With r²SCAN, we obtain for rhombohedral AlOs3La2 in No. 166 (remark: the magnetic order is undecided) a largest local moment of 0.53 μB, a magnetisation μ0M of 0.15 T, a magnitude of the spin polarisation of the Fermi-level density of states of 19 % and an E(lowest non-FM order) − E(FM) of 2 meV per magnetic atom.
With r²SCAN, we obtain for orthorhombic Y2LaSi2 in No. 65 (remark: the magnetic order is undecided) a largest local moment of 0.07 μB, a magnetisation μ0M of 0.03 T, a magnitude of the spin polarisation of the Fermi-level density of states of 4 % and an E(lowest non-FM order) − E(FM) of 1 meV per magnetic atom.
Calculations on CsIn3Al2Te8 in C2/m with r²SCAN+rVV10 yield a bulk modulus (K) of 22 GPa, a shear modulus G of 13 GPa and a Young's modulus of 32 GPa.
With r²SCAN+rVV10, we obtain for NbO2Br2 in P-1 a cell volume per atom of 20.2 Å^3/atom.
With r²SCAN, we obtain for trigonal Co2Rb3H9 in No. 164 a calculated smallest direct band-gap energy Eg,dir of 1.95 eV.
With r²SCAN, we obtain for rhombohedral Pb2CaGeS4 in No. 166 an electron effective mass for density of states calculations of 0.30 m_0, an effective electron mass mn* in the direction of lowest mass of 0.24 m_0, a heaviest principal electron mass of 0.67 m_0, a splitting between the lowest and next conduction bands at the conduction band minimum of 1.11 eV, a m*_DOS,h of 0.25 m_0 and a minimum eigenvalue of the hole effective-mass tensor of 0.21 m_0.
Calculations on tetragonal PdZr4P in No. 124 with r²SCAN yield a net magnetic moment μ of 0.00 Bohr magnetons per atom.
With r²SCAN+rVV10, we obtain for monoclinic SrS4O13 in No. 15 a static dielectric constant κ of 5.5.
Calculations on orthorhombic Rb2TeSe2 in No. 36 with HSE yield a calculated smallest direct band-gap energy Eg,dir of 1.53 eV.
With r²SCAN, we obtain for Sc2TaSn2B4 in P-6m2 a calculated density of 7.25 g/cc, an energy relative to competing phases of 93 meV per atom, a cohesive energy per atom of 5.95 eV/atom and a DOS at EF of 0.22 per eV per atom.
Calculations on rhombohedral TlCsTe in No. 160 with r²SCAN+rVV10 yield a cell volume per atom of 45.0 Å^3/atom.
With r²SCAN+rVV10, we obtain for LiSGaF (GaSrLiF6) in No. 163 a net magnetic moment μ of 0.00 Bohr magnetons per atom.
Calculations on PbBrCl3 in P21/m with DD-RSH-CAM with spin-orbit coupling yield a calculated minimum direct energy gap less the fundamental gap with the dielectric-dependent range-separated hybrid DD-RSH-CAM of 0.00 eV.
With r²SCAN+rVV10, we obtain for TiO2-II in Pbcn a calculated density of 4.35 g/cc and a cohesive energy per atom of 6.92 eV/atom. When it is measured, the density is 4.37 g/cm³ (srilankite). When TiO2 (phase not stated) is measured, the cohesive energy is 436 kcal/mol (298 K).
With r²SCAN+rVV10, we obtain for LiLuTe2 in P3m1 a minimum optical phonon frequency at q = 0 of 80 cm^-1 and a wavenumber of the highest vibrational mode at the Brillouin zone center with TO–LO splitting of 386 cm^-1.
With r²SCAN, we obtain for rhombohedral RbZn2BO3Br2 in No. 155 a calculated band gap of 4.30 eV. Measurements on RbZn2BO3Br2 (R32) find an optical gap of 5.79 eV (UV absorption edge).